{"compound": "antifluorite Li2O", "system": "+3.6% biaxial strain in (001), no Poisson relaxation", "experimental value": "unstrained Li2O (Fm-3m): optical gap 6.6 eV (optical absorption)", "method": "PBE0@PBE", "calculated band gap E_g [eV]": 6.98}
{"compound": "LaAu3Al7", "space_group": "R-3c", "method": "MACE-MPA-0 (machine-learned potential)", "Voigt–Reuss–Hill shear modulus [GPa]": 53.27, "Hill-averaged Young's modulus [GPa]": 137.4, "C11 [GPa]": 162.2, "C12 [GPa]": 81.45, "C13 [GPa]": 67.73, "C33 [GPa]": 229.7}
{"compound": "BiSb3SeTe5", "space_group": "Imm2", "method": "PBEsol", "calculated band gap E_g [eV]": 0.00}
{"compound": "NbZrTa2O8", "space_group": "P-4m2", "method": "MACE-MPA-0 (machine-learned potential)", "cell volume per atom [Å³ per atom]": 11.0}
{"compound": "La2GeBr2", "space_group": "R-3m", "method": "LDA", "remark": "doubtful", "hole eff. mass (directional harmonic avg.) [m_0]": 0.788}
{"compound": "CuAlSb4O12", "space_group": "P2/m", "method": "SevenNet-l3i5 (machine-learned potential)", "cell volume per atom [Å³ per atom]": 11.8}
{"compound": "TaC", "space_group": "P6_3mc", "experimental value": "TaC (Fm-3m): volume 11.04 Å³/atom (diffraction)", "method": "PET-MAD-S 1.6 (machine-learned potential)", "cell volume per atom [Å³ per atom]": 14.0}
{"compound": "wurtzite AlSb", "space_group": "P6_3mc", "system": "-1% equibiaxial strain in (10-10)", "experimental value": "unstrained AlSb (cubic): smallest direct gap 2.3 eV (4.2 K, at the Γ point)", "method": "HSE06@PBE", "calculated minimum vertical band gap [eV]": 1.410}
{"compound": "rocksalt NaH", "experimental value": "highest zone-centre phonon 500.3 cm⁻¹ (powder, zone-centre TO phonon)", "method": "PBE", "remark": "without LO-TO splitting", "ω_max(Γ) [1/cm]": 504}
{"compound": "ordered In0.4Ga0.4Al0.2P", "space_group": "Cm", "method": "PBEsol", "distance from phosphorus to the closest atom in its first coordination shell [Å]": 2.342, "d_max from P to its first coordination shell [Å]": 2.547}
{"compound": "Mn", "space_group": "Fm-3m", "experimental value": "Mn (I-43m): volume 12.21 Å³/atom (298 K, diffraction)", "method": "PBE", "cell volume per atom [Å³ per atom]": 10.7}
{"compound": "B3NP2", "space_group": "P3m1", "system": "-0.75% uniaxial strain along [11-20]", "method": "HSE06@PBE", "calculated band gap E_g [eV]": 1.19}
{"compound": "PtS2", "system": "sheet", "method": "rev-vdW-DF2", "EA [eV]": 4.45}
{"compound": "InGaSb2", "space_group": "P3m1", "method": "BLYP+D3", "C44 [GPa]": 17.99, "isotropic Poisson ratio (VRH)": 0.262, "empirical Vickers hardness estimate [GPa]": 3.423, "longitudinal wave velocity of the polycrystalline aggregate [km s⁻¹]": 3.661, "aggregate shear-wave velocity V_S [km s⁻¹]": 2.081, "θ_D from the mean sound velocity [K]": 212.7}
{"compound": "Zn3S2Se", "space_group": "Cc", "system": "uniaxial strain ∥ [100]: -2.4%", "method": "PET-OMat-S (machine-learned potential)", "cell volume per atom [Å³ per atom]": 21.1}
{"compound": "Cu4In3AlO8", "space_group": "P2/m", "system": "+0.5% uniaxial strain along [001]", "method": "PBEsol", "strain energy [meV/atom]": 0.214, "axial stress under uniaxial loading (tensile positive) [GPa]": 1.194}
{"compound": "Cu3S2Se", "space_group": "P-6m2", "system": "+2.4% strain along [0001], no Poisson relaxation", "method": "rev-vdW-DF2", "electronic density of states near the Fermi level (within about 0.4 eV) [states/eV per atom]": 0.309}
{"compound": "ordered InP0.25As0.75", "space_group": "Pmm2", "system": "+2.4% biaxial strain in (001), no Poisson relaxation", "method": "GFN1-xTB (tight binding)", "strain energy [meV/atom]": 11.14, "half-trace of the in-plane stress tensor (compression negative) [GPa]": 2.542}
{"compound": "ordered NaTa0.5Nb0.5O3", "space_group": "R3", "method": "PW91", "formation energy from the elements [eV/atom]": -2.70}
{"compound": "CSi9", "space_group": "Cm", "method": "PET-OMat-S (machine-learned potential)", "lowest zone-center optical phonon frequency (negative if imaginary) [1/cm]": 126.9}
{"compound": "PtNbSe2Te2", "space_group": "P3m1", "method": "rev-vdW-DF2", "cell volume per atom [Å³ per atom]": 24.7}
{"compound": "InH3", "space_group": "Pm-3m", "method": "SevenNet-l3i5 (machine-learned potential)", "formation energy from the elements [eV/atom]": 0.34}
{"compound": "CsNa2CuSe2", "space_group": "P4mm", "system": "at the lattice parameters of CsNa2CuTe2", "method": "HSEsol", "calculated band gap E_g [eV]": 1.32}
{"compound": "TiVCN", "space_group": "P4/mmm", "method": "PBEsol", "cell length a [Å]": 2.967, "lattice parameter c [Å]": 4.135, "density ρ [g cm⁻³]": 5.694, "⟨d_NN⟩ [Å]": 2.068, "distance from nitrogen to the closest atom in its first coordination shell [Å]": 2.068, "d_max from N to its first coordination shell [Å]": 2.098}